First-principles data

CaTi₂O₄ (calcium titanium oxide) [Cmcm], vanadium substituting for titanium, substitution level 1/12
functional: PBEsol+DMFT
largest lasting moment of a d shell in the paramagnet: 2.745 μB
largest instantaneous moment of a d shell: 2.887 μB

Zn3Al2Sn3N8 [Pm], Ge substituting for Sn (site 1 of 3), 1 in 6
functional: PET-OMAD-S (machine-learned potential)
substitution energy: -0.96 eV

D019 Ir₃W(0001) slab, 4.4 Å thick film
functional: PET-OMAD-S (machine-learned potential)
surface energy: 2.58 J/m2

ordered Cs₀.₅Na₀.₅CdSb [P3̄m1], germanium substituting for antimony, substitution level 1/8
functional: r²SCAN
lattice constant a: 4.854 Å
lattice constant c: 9.543 Å
mean distance from the doped site to its 3 nearest neighbours: 2.669 Å
change in volume per atom: -1.273 %

KScS₂ (potassium scandium sulfide) [R3̄m], chlorine substituting for sulfur, substitution level 1/14
functional: r²SCAN+D3(BJ)-ATM
calculated widest gap near the Fermi level: 2.297 eV
calculated gap between filled and empty levels: 0.000 eV

V₁₂MnAl₃ intermetallic [Pmmm], neutral vanadium vacancy (site 1 of 5), periodic cell with 32 atoms
functional: SG4
density of states within about 0.4 eV of the Fermi level: 1.231 states/eV per atom

Cu₇GaSi₂ (copper gallium silicide) [I4/mmm], (100) surface plane, 4.0 Å thick film
functional: GGA-PBEsol
remark: doubtful
work function: 4.62 eV

Al₇As₃P₄ [Cm], neutral aluminum vacancy (site 1 of 7), 42-atom supercell, elemental reference states
functional: GGA-PBEsol
remark: doubtful
formation energy: 4.66 eV

LiSrP (lithium strontium phosphide) [P6₃/mmc], (112̄0) surface plane, 4.3 Å thick film
functional: GW (G₀W₀@r²SCAN)
calculated band gap: 1.63 eV

Ta₂Rh₂In intermetallic [I4/mmm], (001) surface plane, 8.4 Å thick film
functional: r²SCAN
work function: 4.61 eV

UAu₂Al₂ intermetallic [Cmme], lutetium substituting for uranium, substitution level 1/6
functional: LDA
remark: not the ground state; doubtful: it includes the strain energy of another functional's geometry
substitution energy: -2.14 eV

AsGaInN [Pmm2], neutral indium vacancy, periodic cell with 32 atoms
functional: HSE
density of states within about 0.4 eV of the Fermi level: 0.069 states/eV per atom

SrMg₂PtGa intermetallic [I4mm]
functional: r²SCAN
lattice constant a: 4.412 Å
lattice constant c: 11.79 Å
density: 5.801 g/cm³
mean distance to the nearest neighbour: 2.749 Å
shortest distance between two atoms: 2.493 Å

LaRhGa intermetallic [P4/nmm], (100) surface plane, 6.4 Å thick film
functional: mBEEF
remark: doubtful: it includes the strain energy of another functional's geometry
surface energy: 0.96 J/m2

VZnGa₂ intermetallic [I4̄m2]
functional: PET-OMat-S (machine-learned potential)
remark: without LO-TO splitting
highest zone-center phonon frequency: 262 cm-1

Pd₄Au₃ intermetallic [Immm], (010) surface plane, 5.9 Å thick film
functional: HISS
remark: doubtful: it includes the strain energy of another functional's geometry
surface energy: 1.35 J/m2

La₂InGe (lanthanum indium germanide) [Amm2], (010) surface plane, 4.6 Å thick film
functional: HSEsol
remark: doubtful
density of states within about 0.2 eV of the Fermi level: 0.857 states/eV per atom

CaLa₃Fe₄O₁₂ (calcium lanthanum iron oxide) [Pm], neutral oxygen vacancy (site 5 of 8), periodic cell with 40 atoms
functional: r²SCAN
density of states within about 0.4 eV of the Fermi level: 0.206 states/eV per atom
spin polarisation near the Fermi level: -35.59 %
net spin moment of the cell: 36.91 μB
largest spin moment on one atom: 3.984 μB

ordered NaLuSe₀.₂₅S₁.₇₅ [R3m]
functional: WC
calculated band gap: 2.02 eV

Li₂VF₆ (lithium vanadium fluoride) [P4₂/mnm]
functional: PBE0
remark: doubtful
calculated widest gap near the Fermi level: 4.257 eV

TaW₂Mo intermetallic [P4mm]
functional: PET-OMat-S (machine-learned potential)
shear modulus (Hill average): 104.4 GPa
Young's modulus (Hill average): 276.1 GPa
elastic constant C11: 426.5 GPa
elastic constant C12: 177.7 GPa
elastic constant C13: 176.1 GPa
elastic constant C33: 417.8 GPa

BaV₃O₈ (barium vanadium oxide) [P2₁/m], sulfur substituting for oxygen (site 3 of 6), substitution level 1/32
functional: r²SCAN
substitution energy: 3.91 eV

ZrVAg2Ga4 [P4mm]
functional: BEEF-vdW
net magnetic moment: 0.19 μB/atom

CoNi₅In₂ intermetallic [I4/mmm]
functional: HSE
remark: doubtful: it includes the strain energy of another functional's geometry
energy of mixing from Ni3In and Co3In in the Pm-3m structure: 19.09 meV/atom

Rh₆Zn₅B (rhodium zinc boride) [Immm], (001) surface plane, 12.2 Å thick film
functional: r²SCAN
surface energy: 1.74 J/m2

ordered W₀.₆Mo₀.₄Si₂ [I4/mmm]
functional: GGA-PBEsol
density of states within about 0.4 eV of the Fermi level: 0.127 states/eV per atom

Pt₅AgZn₆ intermetallic [Cmmm]
functional: GGA-PBEsol
remark: without LO-TO splitting
highest zone-center phonon frequency: 214 cm-1

Ti₃AlC₂ (titanium aluminum carbide) [P6₃/mmc], sodium substituting for titanium (3-fold site), substitution level 1/24
functional: r²SCAN
lattice constant a: 3.074 Å
lattice constant c: 18.82 Å
mean distance from the doped site to its 3 nearest neighbours: 2.344 Å
change in volume per atom: 1.331 %

NbPt₉Ga₂ intermetallic [P4/mmm], silicon substituting for gallium, substitution level 1/4
functional: HSE
substitution energy: 0.32 eV

HgMg₂Sn₃Te₈Zn₂ [C2]
functional: GGA-PBEsol
volume: 36.0 Å³/atom

ZrSi₂ (zirconium silicide) [P2₁/m]
functional: r²SCAN+SOC
volume: 16.8 Å³/atom
observed: ZrSi2 (Cmcm): volume = 16.79 Å³/atom (diffraction)

ordered In₀.₈Al₀.₂P₀.₄Sb₀.₆ [P1], neutral phosphorus vacancy (next to 4 In), 30-atom supercell, elemental reference states
functional: PBEsol+D3(BJ)
remark: doubtful: it includes the strain energy of another functional's geometry
formation energy: 2.11 eV